With PBE, we obtain for PtCrO2 [C2/m] an enthalpy of formation of -1.35 eV atom⁻¹.

With r2SCAN, we obtain for zirconium nitride (ZrN) [P63/mmc] a cell volume per atom of 12.1 A^3/atom. Measurements on ZrN (Fm-3m) find a volume of 11.99 Å³/atom (diffraction).

Calculations on ThHg2 intermetallic [P63/mmc] (-3.6% biaxial strain in the (10-10) plane, other dimensions held) with MACE-MPA-0 (machine-learned potential) yield a lowest optical phonon frequency at Γ (imaginary shown as negative) of 47.86 cm-1.

Calculations on a sheet of Sc2Sb2SeS3Te2 with PBEsol yield a lattice parameter along the a axis of 7.905 angstrom, a lattice parameter b of 13.69 angstrom, an average nearest-neighbour interatomic distance of 2.664 angstrom and a separation of the outermost nuclei along the surface normal of 6.809 angstrom.

Calculations on ordered PbGe0.5Sn0.5 [Pmm2] with PBEsol yield a crystallographic density Dx of 7.214 g cm⁻³, an average nearest-neighbour interatomic distance of 2.774 angstrom, a lattice parameter along the a axis of 4.561 angstrom, a lattice parameter b of 4.581 angstrom and a mean distance between the lead site and the 4 closest atoms of 2.882 angstrom.

Calculations on ordered Ga0.4Al0.6N [R3m] with SevenNet-l3i5 (machine-learned potential) yield a Hill-averaged shear modulus GH of 102.6 GPa, a VRH Young's modulus of 259.8 GPa, an elastic modulus C11 of 359.4 GPa, an elastic modulus C12 of 114.9 GPa, an elastic modulus C13 of 81.00 GPa and an elastic modulus C33 of 389.4 GPa.

Calculations on CsKAgInCl6 [P4/nmm] with WC (remark: doubtful: it includes the strain energy of another functional's geometry) yield a configurational energy (F-43m ordering taken as zero) of -1.325 meV per atom.

With MACE-MPA-0+D3(BJ) (machine-learned potential), we obtain for LaSi2NbO8 [I-4m2] an incompressibility of 175 GPa.

Calculations on ordered Si0.5Ge0.5 [Pmma] with PBEsol yield a lowest optical phonon frequency at Γ (imaginary shown as negative) of 91.87 cm-1.

With PW91, we obtain for ordered Sn0.25Si0.75 [P3m1] (-1.6% biaxial strain in the (0001) plane) a strain energy of 6.169 meV per atom and an average in-plane stress (tensile positive) of -2.623 GPa.

With PBEsol, we obtain for YAP (yttrium orthoaluminate) a calculated Eg of 5.70 eV.

Calculations on HgZnTe2 [R3m] with PET-MAD-S 1.6 (machine-learned potential) yield a lowest optical phonon frequency at Γ (imaginary shown as negative) of 31.87 cm-1.

With r2SCAN, we obtain for a 2D sheet of Sn3SSe5 (+1% biaxial strain in its plane) (remark: doubtful) an electron band mass of 0.34 m₀.

Calculations on ordered TiReSe3.5Te0.5 [Pm] with LDA yield a calculated Eg of 0.00 eV.

Calculations on ordered Ga0.6Al0.4As0.6Sb0.4 [I-4m2] (at 3 GPa) with MS2 yield a calculated minimum direct energy gap of 0.708 eV.

With PBEsol, we obtain for P2O2Se [I4/mmm] (remark: doubtful) a density of states within about 0.2 eV of the Fermi energy of 0.106 states/eV per atom.

With rev-vdW-DF2, we obtain for ordered MoS0.25Se1.75 [P3m1] (+2% biaxial strain in the (0001) plane) a cell volume per atom of 20.8 A^3/atom.

With r²SCAN+SOC, we obtain for a 2D sheet of TiSTe (+2% uniaxial strain along a shortest lattice vector) (remark: doubtful) a density of states within about 0.2 eV of the Fermi energy of 0.252 states/eV per atom.

Calculations on ordered Sn0.2Si0.8C [I-4m2] (-3% biaxial strain in the (100) plane) with LDA yield a calculated Eg of 0.70 eV.

Calculations on Al [Fm-3m] with WC yield a cell volume per atom of 16.2 A^3/atom. Measurements on it find a volume of 16.41 Å³/atom (diffraction).

Calculations on Cd2MgS3 (cadmium magnesium sulfide) [P3m1] (+2.4% biaxial strain in the (0001) plane) with GLLB-SC yield an electron band mass of 0.21 m₀.

Calculations on GaIn2BN4 [Cm] (at 6 GPa) with PBE yield a cell volume per atom of 11.9 A^3/atom.

With GW (G0W0@PBE), we obtain for ordered W0.5Mo0.5Se2 [P-6m2] a calculated minimum direct energy gap of 1.867 eV. As measured, W0.5Mo0.5Se2 (alloy, P63/mmc) has a smallest direct gap of 1.6 eV (80 K, reflectance).

With PET-MAD-S 1.6 (machine-learned potential), we obtain for cadmium tin nitride (CdSnN2) [R3m] (at 3 GPa) a cell volume per atom of 15.4 A^3/atom.